{"compound": "orthorhombic Na3Sr2CaSb2Bi(010) surface", "space_group": "Amm2, No. 38", "system": "13.9 Å film", "method": "AM05", "calculated lowest direct bandgap [eV]": 0.551}
{"compound": "monoclinic TiS2I2", "space_group": "C2/m, No. 12", "system": "2D form, 1 layer", "method": "r2SCAN+SOC", "calculated lowest direct bandgap [eV]": 1.018}
{"compound": "monoclinic ZrTeS4", "space_group": "C2/m, No. 12", "method": "rVV10", "calculated lowest direct bandgap [eV]": 0.852}
{"compound": "rhombohedral Pt2HfS6", "space_group": "R-3, No. 148", "system": "2D form, 2 layers", "method": "HISS+SOC", "calculated lowest direct bandgap [eV]": 2.846, "reciprocal of the direction-averaged inverse hole effective mass [m_e]": 0.763}
{"compound": "tetragonal Hg3STe2(100) surface", "space_group": "I-4m2, No. 119", "system": "4.5 Å film", "method": "GGA-PBEsol", "calculated lowest direct bandgap [eV]": 0.843}
{"compound": "orthorhombic ordered CdS0.4Se0.6(100) surface", "space_group": "Imm2, No. 44", "system": "8.5 Å film", "method": "HSE", "calculated lowest direct bandgap [eV]": 2.402}
{"compound": "monoclinic SnAgYTe3(110) surface", "space_group": "P21/m, No. 11", "system": "7.6 Å film", "method": "HSE", "calculated lowest direct bandgap [eV]": 1.567}
{"compound": "monoclinic CdSr2TeO6", "space_group": "C2/m, No. 12", "method": "DFT-LDA", "calculated lowest direct bandgap [eV]": 1.902, "experiment": "CdSr2TeO6 (P21/c): band gap 3.8 eV (powder, diffuse reflectance)"}
{"compound": "Tl2GeF6", "space_group": "P-3m1", "system": "(11-20) surface, 11.6 Å film", "method": "GGA-PBEsol", "calculated lowest direct bandgap [eV]": 4.723}
{"compound": "rhombohedral InSbO3(11-20) surface", "space_group": "R3m, No. 160", "system": "11.9 Å film", "method": "TASK", "remark": "doubtful: the cells may differ in a second way, such as a distortion that only some of them made, so their differences needn't come from the stated change", "calculated lowest direct bandgap [eV]": 4.200}
{"compound": "orthorhombic Ti2N2O(010) surface", "space_group": "Cmc21, No. 36", "system": "9.0 Å film", "method": "HSE", "calculated lowest direct bandgap [eV]": 3.311}
{"compound": "monoclinic AgP3O8(110) surface", "space_group": "C2/m, No. 12", "system": "8.2 Å film", "method": "HSE", "calculated lowest direct bandgap [eV]": 5.158}